| Formula | Space group | Case | Functional | Remark | Result | measured |
|---|---|---|---|---|---|---|
| Pb₂RhHf₆ | P6̄2m | uniaxial strain ε = +2% along [0001] | PBEsol | - | V/N 21 A^3/atom | - |
| LaBa₂SbO₆ | R3̄ | - | PET-OMat-S (machine-learned potential) | - | V/N 17 A^3/atom | - |
| Ti₃PbO₇ | P2₁/m | uniaxial strain ε = -1.5% along [010] | PET-OMat-S (machine-learned potential) | - | energy relative to the unstrained structure 1.794 meV per atom; uniaxial tensile stress (negative in compression) -3.045 GPa | - |
| C12H4Br4Se2S4 | P-1 | on the lattice of C12H4I4Se2S4 | HSE06 | - | computed energy band gap 0.2 eV | - |
| OsGe | P213 | - | HSE06 | - | computed minimum direct band gap 1.004 eV | - |
| Zr2Nb2Ge3 | C2/m | - | HISS+SOC | - | computed energy band gap 0.0 eV | - |
| ordered ZnS₀.₂₅Se₀.₇₅ | Amm2 | - | r2SCAN | - | effective mass of electrons 0.14 m_e | - |
| C₃H₄I₂O₂ | P2₁/c | under 1 GPa pressure | rVV10 | - | m_h* (harmonic average over directions) 1.665 m_e | - |
| RhZnF₆ | R3̄ | - | r2SCAN | - | length of lattice vector a 4.960 Å; cell parameter along the c axis 13.71 Å; volumetric mass density 4.816 g/cm^3; mean NN distance 1.935 Å | - |
| Bi₃Al₄Sb | I4mm | - | PBEsol | - | bulk modulus 28 GPa | - |
| MoTiNbS₆ | P3m1 | - | HSE06+D3(BJ) | - | formation energy per atom -1.2 eV atom⁻¹ | - |
| NiCo₃Fe₃ | Fmm2 | - | PBEsol | - | D(E) averaged from about 0.2 eV below to about 0.2 eV above E_F 1.044 states/eV per atom; near-E_F spin polarization -57.98 %; highest spin moment of any atom 2.556 μ_B | - |
| Bi2GeO5 | Cmc21 | - | r2SCAN | - | length of lattice vector a 15.73 Å; unit-cell parameter b 5.522 Å; cell parameter along the c axis 5.399 Å; volumetric mass density 8.080 g/cm^3; mean NN distance 1.962 Å; shortest Ge–X distance (X in the first shell) 1.734 Å | a = 15.667, b = 5.493, c = 5.376 Å (diffraction, on the paper's own axes) |
| Ga₂Te₅ | Cmc2₁ | - | PET-MAD-S 1.6+D3(BJ) (machine-learned potential) | without LO-TO splitting | top zone-centre optical mode 250 1/cm | - |
| Cu6InSn | P-6m2 | +0.75% biaxial strain in the (0001) plane | optPBE-vdW | - | D(E) averaged from about 0.2 eV below to about 0.2 eV above E_F 0.316 states/eV per atom; energy relative to the unstrained structure 0.603 meV per atom; average in-plane stress (tensile positive) 0.988 GPa | - |
| V₄Hf₃N₇ | C2/m | - | r2SCAN | - | V/N 10 A^3/atom | - |
| Fe₄As₃PSe₄ | P1̄ | P1̄ ordered phase, 40% dissimilar pairs | r2SCAN | - | formation energy per atom -0.2 eV atom⁻¹ | - |
| SrFeAl2 | Cmcm | - | PBEsol | not the ground state; without LO-TO splitting | top zone-centre optical mode 327 1/cm | - |
| GaAgSeSO₈ | C2/m | C2/m ordered phase, 0% dissimilar pairs | r2SCAN | - | formation energy per atom -1.2 eV atom⁻¹ | - |
| Ga2Al3P5 | R3m | +2.4% uniaxial strain along [11-20] | r2SCAN | - | m_h* (harmonic average over directions) 0.306 m_e; energy relative to the unstrained structure 4.905 meV per atom; uniaxial tensile stress (negative in compression) 3.222 GPa | - |
| α-AgSbS₂ | C2/c | relaxed from C2 | PBEsol | - | V/N 22 A^3/atom | volume = 23.17 Å³/atom (diffraction) |
| AlCoRu₆ | Pm3̄ | - | PBEsol | - | V/N 13 A^3/atom | - |
| Al₆NiTi | C2/m | under 2.5 GPa pressure | EAM (force field) | doubtful: it relaxed to a cell whose proportions differ from the given one's by over 8% | V/N 16 A^3/atom | - |
| anatase TiO₂ | I4₁/amd | (001) plane strained biaxially by +2% | PBEsol | - | lowest zone-centre optic mode frequency (negative when imaginary) 97.41 1/cm; orientationally averaged electronic relative permittivity ε_r,∞ 6.785; orientationally averaged refractive index in the long-wavelength limit 2.605; extraordinary minus ordinary refractive index -0.091 | unstrained TiO2 (anatase, I41/amd): electronic permittivity = 6.25 (single crystal, from square of refractive index), refractive index = 2.55 (visible), size of the birefringence = 0.0732 (at 589 nm, 298 K) |